BaPdZn3 (Pm-3m) by WC → density of states within about 0.2 eV of the Fermi level 0.560 states/eV per atom
nickel(II) orthosilicate (Fd-3m) by DFT-r2SCAN → mean electron mass 1.27 m_e
MgRh5P (P4/mmm), on the lattice of MgPt5P by DFT-r2SCAN → mean distance to the nearest neighbour 2.507 Å, mean distance from the Rh site to its first shell of neighbours 2.657 Å
Co4IrPtNi2Al8 (Fmm2) by DFT-r2SCAN → calculated band gap 0.0 eV
YAgO2 (R-3m) by DFT-PBEsol → bulk modulus 117 GPa
In2Si2S5O (Cm) by r²SCAN+D3(BJ)-ATM → hole mass (harmonic mean over directions) 0.745 m_e
TiSn2PtS8 (Cm), under 2 GPa by DFT-HSE06 → calculated smallest direct gap 0.942 eV
Mg2Hg2ZnTe5 (I-4m2), +2% (001) biaxial strain by DFT-HSE06 → calculated band gap 1.3 eV
strontium dioxide (I4/mmm), -2% strain applied along the [100] axis by DFT (LDA) → volume 13 Å³/atom; vs experiment: unstrained SrO2 (I4/mmm): volume 13.76 Å³/atom (diffraction)
Ba2CdS3 (Pnma) by r²SCAN+rVV10 → hole mass (harmonic mean over directions) 0.762 m_e
sodium potassium niobate (Pmm2) by SCAN → energy of formation -2.7 eV/atom
Ni2In-type MnFeGe (P63/mmc) by MACE-MPA-0 (machine-learned potential) → volume 12 Å³/atom
C5H5NO3 (Pnma), under 1 GPa by SevenNet-0+D3(BJ) (machine-learned potential) → volume 9 Å³/atom; vs experiment: C5H5NO3 (Pnma) at ambient pressure: volume 10.29 Å³/atom (293 K, diffraction)
Co4Ni (Immm), -1.6% biaxial strain in the (100) plane by PET-OMat-S (machine-learned potential) → energy relative to the unstrained cell 6.451 meV/atom, mean in-plane stress, positive in tension -5.949 GPa
MgMnCoPt (P-42m) by MACE-MPA-0 (machine-learned potential) → volume 14 Å³/atom
GaB4As3PSb (P1), +1% (100) biaxial strain by TM → calculated band gap 0.9 eV
Hf3Zr3RhSb2 (P-62m) by DFT-PBEsol → density of states within about 0.2 eV of the Fermi level 0.714 states/eV per atom
InGaAl2BP5 (Cm) by DFT-HSE06 → mean distance from the P site to its first shell of neighbours 2.306 Å
KLaRu2O6 (C2/m) by DFT-r2SCAN → density 4.608 g/cm³, mean distance to the nearest neighbour 2.019 Å, lattice constant a 11.93 Å, lattice constant b 5.866 Å, lattice constant c 5.320 Å, β of the conventional cell 112.8 °
magnesium fluorotitanate (R-3) by HISS → calculated smallest direct gap 8.038 eV, Poisson's ratio (Hill average) 0.148, longitudinal speed of sound in a polycrystal 5.938 km/s, transverse speed of sound in a polycrystal 3.816 km/s, elastic Debye temperature 516.4 K
CsNaOsO4 (I-4), -1% uniaxial strain along [001] by DFT-r2SCAN → mean electron mass 4.34 m_e
thiourea (thiocarbamide) (Pnma), under 1.5 GPa by DD-RSH-CAM → calculated band gap 5.9 eV
potassium lithium molybdate (I-4), cell parameters taken from KLiCrO4 by HSE03 → calculated smallest direct gap 6.039 eV
Rb2NaFeH6 (P-3m1) by BEEF-vdW → elastic constant C44 3.34 GPa, largest spin moment on one atom 1.105 μB
silver gallium diselenide (Pmn2_1) by MS1 (remark: doubtful: it includes the strain energy of another functional's geometry) → energy relative to the I-42d order 81.73 meV/atom
Zr6MnNi (I4/mmm) by MACE-MPA-0 (machine-learned potential) → lowest optical phonon at the zone centre (negative if imaginary) 75.75 cm⁻¹
VFe8 (I4/mmm), +0.75% (001) biaxial strain by DFT-r2SCAN (remark: doubtful) → density of states within about 0.2 eV of the Fermi level 0.489 states/eV per atom, spin polarisation near the Fermi level -27.44 %, largest spin moment on one atom 2.489 μB
Ba5SrTi4O14 (Amm2), -0.5% strain applied along the [001] axis by DFT-r2SCAN → lattice constant a 5.654 Å, lattice constant b 5.654 Å, lattice constant c 21.06 Å, density 5.868 g/cm³, mean distance to the nearest neighbour 2.160 Å, shortest distance from Sr to its first shell of neighbours 2.639 Å
MgPtSn (F-43m) by DFT-PBEsol → lowest optical phonon at the zone centre (negative if imaginary) 145.1 cm⁻¹
Y4Hf3Si3O18 (Cm), cell parameters taken from Y4Hf3Ti3O18 by vdW-DF3-opt1 (remark: doubtful) → hole mass (harmonic mean over directions) 2.174 m_e
SnGe3Si6 (R3m) by DFT-HSE06 → calculated smallest direct gap 0.837 eV
InAl3N3Sb (Cm) by DFT-r2SCAN → volume 16 Å³/atom